Computed values

DFT (PBEsol) gives Zn₆Ru in No. 225 (remark: without LO-TO splitting) a maximum zone-center phonon frequency (no LO-TO splitting) of 261 1/cm.
DFT (r2SCAN) predicts that α-Ga₂O₃ in No. 167 ((101̄0) in-plane biaxial strain of +1%) (remark: without LO-TO splitting) has a maximum zone-center phonon frequency (no LO-TO splitting) of 689 1/cm. Experiment gives Ga2O3 (corundum, R-3c) a highest zone-centre phonon of 686.7 cm⁻¹ (film, Raman scattering).